compound & space group & system & functional & remark & result & observed \\
\hline
CuCoSn4 & I422 & - & MVS & - & electronic density of states near the Fermi level (within about 0.2 eV) 0.438 states/eV per atom & - \\
TiNi$_2$Pt & P4/mmm & (001) plane strained biaxially by -1.5% & DFT (r2SCAN) & doubtful: the average over energy may be far from the value at the Fermi level itself, and can even change the other way & electronic density of states near the Fermi level (within about 0.2 eV) 0.237 states/eV per atom & - \\
SeTe & C2/m & (001) plane strained biaxially by +2%, remaining dimensions unchanged & optPBE-vdW & - & electronic density of states near the Fermi level (within about 0.2 eV) 0.371 states/eV per atom; mean Fermi speed 6.829 10⁵ m/s; ΔE vs. the undeformed cell 6.057 meV/atom; average in-plane normal stress (+ tensile, − compressive) 1.473 GPa & - \\
bcc Si & Im-3m & - & DFT (PBEsol) & - & electronic density of states near the Fermi level (within about 0.2 eV) 0.446 states/eV per atom; mean Fermi speed 18.35 10⁵ m/s & - \\
PbGeAs$_2$ & Fdd2 & - & hybrid DFT (HSE06) & - & electronic density of states near the Fermi level (within about 0.2 eV) 0.298 states/eV per atom & - \\
ZrTaNb & P3m1 & (0001) plane strained biaxially by -3.6% & hybrid DFT (HSE06) & - & electronic density of states near the Fermi level (within about 0.2 eV) 0.878 states/eV per atom; mean Fermi speed 4.139 10⁵ m/s & - \\
V$_4$N & Pm$\bar{3}$m & (110) plane strained biaxially by +1% & hybrid DFT (HSE06) & - & electronic density of states near the Fermi level (within about 0.2 eV) 0.551 states/eV per atom; ΔE vs. the undeformed cell -11.94 meV/atom; average in-plane normal stress (+ tensile, − compressive) -8.153 GPa & - \\
Au$_6$InSb & Pmm2 & +1.5% axial strain in the [100] direction & DFT-LDA & doubtful: the k-mesh, or the interpolation on it, may be too coarse & electronic density of states near the Fermi level (within about 0.2 eV) 0.302 states/eV per atom & - \\
SrAuSn$_2$ & Cmcm & -1% axial strain in the [100] direction & vdW-DF3-opt1 & - & electronic density of states near the Fermi level (within about 0.2 eV) 0.366 states/eV per atom & - \\
Mo$_4$GaPbC$_2$ & P$\bar{6}$m2 & in the Mo$_4$GaGeC$_2$ lattice & DFT (PBEsol) & - & electronic density of states near the Fermi level (within about 0.2 eV) 0.529 states/eV per atom & - \\
AlB2-type chromium diboride & - & (0001) plane strained biaxially by +3%, remaining dimensions unchanged & hybrid DFT (HSE06) & - & electronic density of states near the Fermi level (within about 0.2 eV) 0.172 states/eV per atom; spin polarisation in the vicinity of the Fermi level 7.34 %; largest on-site spin moment 2.426 μB & CrB2 (P6/mmm): ordered moment 0.5 μB (for Cr, in a cycloidal order, by neutron scattering, on a very thin sample) \\
copper(II) oxide & Cmce & relaxed from Cmc2_1 & r²SCAN+rVV10 & doubtful: differences from other cells or methods may come from unequal k-meshes, smearings or other settings & electronic density of states near the Fermi level (within about 0.2 eV) 0.689 states/eV per atom; relative energy vs. the Cmce polymorph 2.60 meV/atom & - \\
FeCo2Pd & P4/mmm & on the lattice of FeCo2Ni & PBEsol+SOC & - & electronic density of states near the Fermi level (within about 0.2 eV) 0.942 states/eV per atom; largest on-site spin moment 2.554 μB; highest atom-resolved orbital moment m$_L$ in absolute value 0.066 μB & - \\
PtZn$_7$ & Fm$\bar{3}$m & - & WC & - & electronic density of states near the Fermi level (within about 0.2 eV) 0.235 states/eV per atom & - \\
V$_3$Cu & Pm$\bar{3}$m & in the V$_3$Au lattice & DFT (r2SCAN) & - & electronic density of states near the Fermi level (within about 0.2 eV) 1.715 states/eV per atom; mean Fermi speed 2.107 10⁵ m/s & - \\
Pt$_2$In & P6$_3$/mmc & (0001) plane strained biaxially by -1% & hybrid DFT (HSE06) & - & electronic density of states near the Fermi level (within about 0.2 eV) 0.203 states/eV per atom; ΔE vs. the undeformed cell 4.525 meV/atom; average in-plane normal stress (+ tensile, − compressive) -4.424 GPa & - \\
In$_2$AgAu$_3$Sn$_3$ & P3m1 & in the In$_2$CuAu$_3$Sn$_3$ lattice & vdW-DF-C09 & doubtful & electronic density of states near the Fermi level (within about 0.2 eV) 0.290 states/eV per atom & - \\
TaCo$_6$Cu & P4/mmm & +3% axial strain in the [001] direction & DFT (PBEsol) & - & electronic density of states near the Fermi level (within about 0.2 eV) 1.092 states/eV per atom; spin polarisation in the vicinity of the Fermi level -82.87 %; largest on-site spin moment 1.674 μB; ΔE vs. the undeformed cell 5.780 meV/atom; axial stress under uniaxial loading (tensile positive) 5.555 GPa & - \\
Nb2RuCo3 & R-3m & +1.5% biaxial strain in the (0001) plane & rMS-RPBEl & - & electronic density of states near the Fermi level (within about 0.2 eV) 1.464 states/eV per atom & - \\
VNi & P4/mmm & -0.5% axial strain in the [001] direction & DFT (r2SCAN) & - & electronic density of states near the Fermi level (within about 0.2 eV) 0.896 states/eV per atom; mean Fermi speed 3.766 10⁵ m/s; ΔE vs. the undeformed cell 0.312 meV/atom; axial stress under uniaxial loading (tensile positive) -1.384 GPa & - \\
La2FeIr4Sn3 & P-4m2 & on the lattice of La2FeIr4Ge3 & mBEEF & - & electronic density of states near the Fermi level (within about 0.2 eV) 0.574 states/eV per atom; spin polarisation in the vicinity of the Fermi level -20.60 %; largest on-site spin moment 2.749 μB & - \\
La$_2$Ru$_3$CoPb$_4$ & P$\bar{4}$m2 & - & optB88-vdW & - & electronic density of states near the Fermi level (within about 0.2 eV) 0.654 states/eV per atom & - \\
monoclinic Ba2InPSn & No. 11 & in the Ba2GaSnP lattice & DFT (r2SCAN) & - & electronic density of states near the Fermi level (within about 0.2 eV) 0.120 states/eV per atom & - \\
Ta$_3$W & Immm & [100]–[010] shear strain: +5.4% & DFT (PBEsol) & - & electronic density of states near the Fermi level (within about 0.2 eV) 0.915 states/eV per atom; mean Fermi speed 4.976 10⁵ m/s; ΔE vs. the undeformed cell 9.556 meV/atom; shearing stress 3.425 GPa & - \\